Compound	Space group	System	Functional	Calculated Eg (direct) [eV]	experiment
In3P2As	Imm2	-	PBE	0.431	-
CdSnGe2O7	C2	-2% [100] uniaxial strain	HSE06@PBE	3.840	-
PbCaHf2O6	P4/mmm	at 1.5 GPa	HSE06@PBE	4.635	-
rutile-type SiO2	-	at a pressure of 9 GPa	GW (G0W0@PBE)	8.335	SiO2 (P42/mnm) at ambient pressure: optical gap 8.75 eV (single crystal, 290 K, optical absorption threshold)
TiPtS4	P2/m	in the HfPtS4 lattice	PBE0	1.974	-
TiSiC2	P3m1	+2% isotropic strain within the (0001) plane	HSE06	2.291	-
Na2TaNbO6	Pmm2	-	HSE06@PBE	4.070	-
4H-SiC	-	-0.75% isotropic strain within the (0001) plane	LDA	3.278	unstrained SiC (3C, F-43m): smallest direct gap 6.0 eV (298 K)
SiP	-	sheet	HSE06@PBE	2.619	-
Al2PAs	R3m	-2.4% biaxial strain in the (0001) plane	PBEsol	1.989	-
cubic perovskite BaZrO3	-	R3m before relaxation	PBE	3.405	smallest direct gap 4.89 eV (cubic perovskite, UV-visible transmittance)
InAlN2	P4/mmm	-	PBEsol	2.414	Al0.5In0.5N (alloy, wurtzite, P63mc): optical gap 2.56 eV (film, sputtered on sapphire, degenerate n-type 10^20-10^21 cm-3, Burstein-Moss shifted)